Simulation summary

When rhombohedral CaUO4 is calculated with GGA-PBEsol, the volume is 12.5 Å³ per atom.
When tetragonal AuHfSiAs [No. 129] is calculated with GGA-PBEsol, the volume is 17.5 Å³ per atom.
When tetragonal Ga2Co3IrMn2 [No. 115] is calculated with GGA-PBEsol, the volume is 12.0 Å³ per atom.
We ran r2SCAN+D3(BJ) on tetragonal Sn5MgO6 [No. 99] (biaxial ε_∥ = -2%, (001) plane) and found that its volume is 16.9 Å³ per atom.
When monoclinic C11H7N [No. 4] (pressure: 3 GPa) is calculated with r2SCAN+D3(BJ)-ATM, the volume is 8.5 Å³ per atom. As measured, C11H7N (P21) at ambient pressure has a volume of 10.20 Å³/atom (100 K, diffraction).
When tetragonal Cu2BaO2 [No. 141] (biaxial ε_∥ = -1.5%, (110) plane) is calculated with rigid-ion Morse (force field) (remark: doubtful: it relaxed to a cell whose proportions differ from the given one's by over 8%), the volume is 15.9 Å³ per atom. As measured, unstrained Cu2BaO2 (I41/amd) has a volume of 16.48 Å³/atom (diffraction).
When rhombohedral Al5Cu2 [No. 166] (biaxial ε_∥ = +1.6%, (0001) plane) is calculated with EAM (force field), the volume is 15.6 Å³ per atom.
We ran rev-vdW-DF2 on trigonal SnV2ZrSe8 [No. 164] (without spin polarization) and found that its volume is 22.5 Å³ per atom.
We ran r2SCAN+D3(BJ) on triclinic C10H8ClNO2S [No. 2] and found that its volume is 11.4 Å³ per atom.
When D022-ordered Ni3Cr is calculated with LDA, the volume is 10.2 Å³ per atom.
When tetragonal Al2ZnTa [No. 123] is calculated with HSE, the volume is 15.4 Å³ per atom.
When trigonal TiZnF6 [No. 163] is calculated with LDA, the volume is 10.9 Å³ per atom.